First-principles data

1. hexagonal BaGa12O19 (P63mc, hexagonal): HSE06 theoretical least direct gap 4.11 eV, theoretical band gap with spin-orbit coupling 4.08 eV
2. Ba2V2O7 (P-1): r²SCANh theoretical least direct gap 4.92 eV, density 4.52 g/cm³, energy above competing phases -19 meV/atom; vs measured: band gap = 3.09 eV (powder, UV-visible absorption edge)